Q: What does rSCAN give for ordered W₀.₅Mo₀.₅O₃ (Cmm2) (uniaxial strain ε = -1.5% along [001])?
A: The calculated direct band gap is 1.560 eV.

Q: What does PBE+D3(BJ) give for W2Mo2Se7Te (P3m1) (+3% biaxial strain in the (0001) plane)?
A: The unit-cell edge length a is 3.404 Å, the lattice parameter c is 25.47 Å, the volumetric mass density is 8.053 g/cc, the ⟨d_NN⟩ is 2.569 Å, the shortest W nearest-neighbour distance is 2.560 Å and the longest W–neighbour distance in the first coordination sphere is 2.562 Å.

Task: estimate the AM05 result for a 2D slab of ordered Cd₀.₇₅Zn₀.₂₅Br₂ (in the unit cell of Cd₃ZnCl₈).
Answer: directional harmonic mean hole mass ⟨1/m_h*⟩⁻¹ 0.727 mₑ

Q: What does DFT (LDA) give for Ta₂SbVO₁₀ (Pm) (pressurized to 20 GPa)?
A: The longest O–neighbour distance in the first coordination sphere is 2.127 Å and the relative volume variation is -8.260 %.

Q: What does revPBE give for Ni₃As (P6₃/mmc) (remark: doubtful: it includes the strain energy of another functional's geometry)?
A: The formation enthalpy is -0.08 eV per atom.

Q: What does DFT-PBE give for Cu₂Al₂SSe₃ (C2)?
A: The V/N is 21.4 Å³/atom.

Task: estimate the vdW-DF-C09 result for SrSnHf₂O₆ (P4/mmm) (remark: doubtful).
Answer: directional harmonic mean hole mass ⟨1/m_h*⟩⁻¹ 1.478 mₑ

Task: estimate the DFT-PBEsol result for TaSiC₂ (P6₃mc) (ε_biax = +2.25% in the (0001) plane, all other strains zero).
Answer: DOS near E_F (about ±0.2 eV) 0.350 states/eV per atom, E_strained − E_unstrained 16.89 meV per atom and mean in-plane stress (negative in compression) 10.22 GPa

Task: estimate the PBE+D3 result for GeSi₂O₆ (C2) (biaxial ε_∥ = -1.5%, (001) plane).
Answer: CBM effective mass 0.53 mₑ

Q: What does HSEsol give for Ba₂SbTaO₆ (Fm3̄m) (pressurized to 10 GPa)?
A: The calculated direct band gap is 2.179 eV.

Q: What does PBE0@PBE give for cubic antiperovskite Ca₃NSb (in the unit cell of Ca₃NBi)?
A: The calculated band gap is 2.01 eV.

Task: estimate the DFT-PBEsol result for ordered InP₀.₅Sb₀.₅ (R3m) (uniaxial strain ε = -1.5% along [0001]).
Answer: V/N 29.4 Å³/atom

Task: estimate the DFT (LDA) result for CrFeAs₂ (P3̄m1) (remark: doubtful: the run may have ended in a false, metastable or unconverged electronic or spin state).
Answer: magnetization M 0.00 μB per atom

Q: What does PBE+U give for Eu3Pd4Ge4 (I-43m)?
A: The V/N is 22.2 Å³/atom.

Task: estimate the HSE06@PBE result for alpha-silicon nitride (uniaxial strain ε = -0.8% along [112̄0]).
Answer: calculated band gap 6.13 eV
Experiment gives unstrained Si3N4 (P31c) an optical gap of 5.6 eV (powder, diffuse reflectance edge).

Task: estimate the DFT-r2SCAN result for hcp Ru (P63/mmc) (at 2 GPa).
Answer: calculated band gap 0.00 eV
When Ru (P63/mmc) at ambient pressure is measured, the band gap is 0 eV (a metal, no gap).

Q: What does DFT-PBE give for ZrTi5N4O6 (Cm) (-1% biaxial strain in the (001) plane)?
A: The unit-cell edge length a is 9.923 Å, the b-axis lattice constant is 3.848 Å, the lattice parameter c is 10.05 Å, the volumetric mass density is 4.178 g/cc, the ⟨d_NN⟩ is 1.971 Å and the shortest Zr nearest-neighbour distance is 1.994 Å.

Task: estimate the DFT-PBE result for RuSi2 (P6/mmm).
Answer: formation enthalpy 0.25 eV per atom
Experimentally, RuSi2 (phase not stated) has a formation enthalpy of -16 kcal/mol (298 K).

Q: What does DFT-PBEsol give for Ge₂SiN₄ (I4̄2d) (biaxial ε_∥ = -1%, (001) plane)?
A: The E_strained − E_unstrained is 1.919 meV per atom and the mean in-plane stress (negative in compression) is -2.769 GPa.

Q: What does SevenNet-0 (machine-learned potential) give for Hf₂ZrTiO₈ (Pmm2)?
A: The V/N is 11.1 Å³/atom.

Task: estimate the MACE-MPA-0 (machine-learned potential) result for Ti₃PtSi₄ (Pm).
Answer: incompressibility 131 GPa

Task: estimate the DFT-PBEsol result for Fe₂PdPt₃Ni₂ (Cmmm).
Answer: volumetric mass density 14.58 g/cc, ⟨d_NN⟩ 2.622 Å, unit-cell edge length a 7.250 Å, b-axis lattice constant 7.600 Å, lattice parameter c 3.808 Å and average Pd-site bond length (12 nearest neighbors) 2.646 Å

Task: estimate the DFT-PBE result for iron(II) sulfide (FeS) (P6₃/mmc).
Answer: volumetric mass density 5.965 g/cc, ⟨d_NN⟩ 2.306 Å, unit-cell edge length a 3.331 Å, lattice parameter c 5.095 Å and average Fe-site bond length (8 nearest neighbors) 2.367 Å
Experimentally, FeS (troilite, P-62c) has a density of 4.84 g/cm³.

Task: estimate the DFT-PBEsol result for NbRuCuAl (Pmmm) (biaxial ε_∥ = +2.4%, (001) plane).
Answer: V/N 14.7 Å³/atom

Q: What does vdW-DF-C09 give for FeZrN2Cl (F222)?
A: The magnetization M is 0.00 μB per atom.

Q: What does WC give for ordered Ba₀.₈Sr₀.₂O (I4/mmm)?
A: The formation enthalpy is -2.87 eV per atom.

Q: What does GFN1-xTB (tight binding) give for ScB₃N₄ (Imm2) (pressurized to 3 GPa)?
A: The V/N is 7.7 Å³/atom.

Q: What does PBE0 give for Sc₂O₂Se (I4/mmm)?
A: The calculated direct band gap is 3.798 eV.

Task: estimate the PBE+D4 result for potassium thioantimonate (K₃SbS₄) (I4̄3m).
Answer: c11 42.18 GPa, c12 6.01 GPa and c44 -1.04 GPa

Task: estimate the rigid-ion Morse (force field) result for corundum-type chromia (biaxial ε_∥ = +1%, (112̄0) plane).
Answer: E_strained − E_unstrained 2.385 meV per atom and mean in-plane stress (negative in compression) 3.833 GPa

Task: estimate the PBE+U result for NaCrSe₂ (R3̄m) (ε_biax = +3% in the (0001) plane, all other strains zero).
Answer: largest atomic spin magnetic moment 3.405 μ_B
Experiment gives unstrained NaCrSe2 (R-3m) an ordered moment of 2.36 μB (for Cr, powder neutron diffraction).

Q: What does DFT-PBEsol give for HfSn₅O₆ (P6̄)?
A: The volumetric mass density is 7.577 g/cc, the ⟨d_NN⟩ is 2.279 Å, the unit-cell edge length a is 5.546 Å, the lattice parameter c is 7.142 Å and the average distance from the Sn site to the atoms in its nearest-neighbour shell is 2.562 Å.